DFT results

Calculations on Zn₃Se₂S (Imm2) with BLYP yield a V/N of 24 Å^3/atom.
With MACE-MPA-0 (machine-learned potential), we obtain for a (0001)-oriented surface of hexagonal PrH₃O₃ (3.7 Å slab) (remark: doubtful) a surface energy γ of 0.4 J/m2.
With HSE06@PBE, we obtain for the (10-10) surface of BaCa2F6 (P-3m1) (10.5 Å film) a theoretical min. direct gap of 7.818 eV.
Calculations on a (10-10)-oriented surface of wurtzite indium monophosphide (P6₃mc) (10.9 Å slab) with DFT-PBE yield an ionization potential of 5.2 eV. As measured, InP (phase not stated) has an ionisation energy of 5.69 eV (photothreshold).
Calculations on a (100)-oriented surface of TiNiSi₂ (Pmn2₁) (7.6 Å slab) with r²SCAN+rVV10 yield a N(E) within ~0.2 eV of EF of 0.416 states/eV per atom.
With DFT-PBE, we obtain for a neutral C vacancy (next to 2 Ta and 4 Ti) in TiTaC2 (P4/mmm) (32-atom cell, from the pure elements) a formation energy of 0.7 eV.
With DFT-PBEsol, we obtain for a nanosheet of platinum disulphide (PtS₂) (P-3m1) (thickness of 2 layers) an ionization potential of 5.3 eV.
Calculations on a sheet of Sb2SeTe2 (R3m) (1 layer) with PBE0@PBE yield a theoretical electronic band gap of 1.7 eV. As measured, bulk Sb2SeTe2 (alloy, R-3m) has a band gap of 0.38 eV (4.2 K, infrared transmission).
With GFN1-xTB (tight binding), we obtain for InGa₂Al₃P₃As₃ (Cm) a shear modulus (VRH average) of 28.62 GPa, a Hill Young's modulus EH of 74.47 GPa, an ω_max(Γ) of the simulation cell of 390.6 cm^-1, a mixing energy relative to GaAlPAs and InAlPAs in the R3m structure of -41.91 meV/atom, a ν_VRH of 0.301 and a Vickers hardness HV from an empirical formula of 4.322 GPa.
Calculations on SrInAs (P3m1) with DFT-PBEsol yield an enthalpy of formation of -0.7 eV per atom.
With DFT-PBEsol, we obtain for fluorite-type PtSn₂ (Fm-3m) an enthalpy of formation of -0.5 eV per atom.
Calculations on a sheet of SbI3 with DFT-PBE yield an average in-plane Young's modulus of the sheet of 10.71 N/m.
With DFT-r2SCAN, we obtain for neutral Ge_Sn (site 1 of 2) in SnSi₂Ge₃ (P3m1) (48 atoms per supercell) an average outward movement of the atoms coordinating the defect site of -0.122 Å and a maximum host-atom displacement of 0.147 Å.
With PET-OMAD-S (machine-learned potential), we obtain for lanthanum yttriate (LaYO₃) (P2₁/m) (remark: doubtful: it relaxed to a cell whose proportions differ from the given one's by over 8%) a V/N of 15 Å^3/atom.
Calculations on ordered CdSe₀.₂₅Te₀.₇₅ (P3m1) with DFT-PBE yield a unit-cell parameter a of 4.612 Å and a length of lattice vector c of 15.09 Å.
Calculations on Hg_Li (site 1 of 2) in Li₂BaMgAsPO₈ (P3) (16.7% Hg substitution) with DFT-PBEsol yield a cell spin magnetic moment of 0.999 μB and a maximum site-projected spin moment of 0.357 μB.
Calculations on neutral Te_S (site 3 of 3) in a sheet of ordered HfTe₁.₅S₁.₅ (with +1% equibiaxial in-plane strain applied to a 32-atom cell) with DFT-r2SCAN yield a work function Φ of 4.8 eV.
With DFT-PBEsol, we obtain for Na_K in potassium yttrium tetrafluoride (KYF₄) (R-3m) (on 1 of 4 sublattice sites) a theoretical largest spacing between adjacent energy levels near the Fermi level of 6.926 eV and a theoretical energy gap between occupied and unoccupied states of 6.926 eV.
With AM05, we obtain for neutral Va_Ni in nickel diantimonide (NiSb₂) (Pnnm) (Ni-rich case, periodic cell with 24 atoms) (remark: doubtful: it includes the strain energy of another functional's geometry) a formation energy of 1.6 eV.
Calculations on a (11-20)-oriented surface of ordered Mg₀.₅Zn₀.₅Se (P3m1) (10.2 Å slab) with HSE06@PBE yield a theoretical electronic band gap of 3.3 eV.
With PBE+D3(BJ)-ATM+SOC, we obtain for the (10-10) surface of PtSb2 (P-3m1) (10.4 Å film) a work function Φ of 4.5 eV.
Calculations on a (001)-oriented surface of InScAl₂O₆ (P2₁/c) (5.1 Å slab) with DFT-r2SCAN yield a surface energy γ of 1.1 J/m2.
With DFT (LDA), we obtain for a nanosheet of BiSb₃Se₄Te₂ (Pm) (layer number N = 1) an electron affinity (EA) of 4.9 eV.
With MACE-MPA-0 (machine-learned potential), we obtain for a (010)-oriented surface of zirconium disulphide (ZrS₂) (P2₁/c) (6.3 Å slab) a surface energy γ of 0.8 J/m2.
With DFT-PBEsol, we obtain for InGaSc₃AlN₆ (Cm) (remark: doubtful) a hole eff. mass (directional harmonic avg.) of 1.992 m₀.
Calculations on Cl_Se in CdZnSSe (P3m1) (on 1 of 9 sublattice sites) with DFT-PBE (remark: doubtful: it includes the strain energy of another functional's geometry) yield a substitutional energy of 0.2 eV.
With SevenNet-0+D3(BJ) (machine-learned potential), we obtain for a nanosheet of CuSbPCl (P3m1) (layer number N = 1) an enthalpy of formation of -0.1 eV per atom.
With RPBE+D3, we obtain for a (100)-oriented surface of In₂AlAs₃ (I-4m2) (8.5 Å slab) an electron affinity (EA) of 3.9 eV.
With DFT-PBE, we obtain for neutral Si_Ge in SnGeSi₄ (P-1) (36 atoms per supercell, pure elements as reference) (remark: doubtful: it includes the strain energy of another functional's geometry) a formation energy of 0.0 eV.
Calculations on Sn_Li in MnPd₂Li (Fm-3m) (on 1 of 8 sublattice sites) with DFT-PBEsol yield a unit-cell parameter a of 6.056 Å, a ⟨d⟩ from the doped site to its 8 NNs of 2.682 Å and a volumetric strain based on volume per atom of 2.106 %.
Calculations on a (001)-oriented surface of Pd₃B (Pnma) (9.7 Å slab) with DFT-PBEsol yield a work function Φ of 5.1 eV.
Calculations on a nanosheet of hafnium(IV) selenide (HfSe₂) with DFT-HSE06 yield a theoretical largest spacing between adjacent energy levels near the Fermi level of 1.164 eV and a theoretical energy gap between occupied and unoccupied states of 1.164 eV.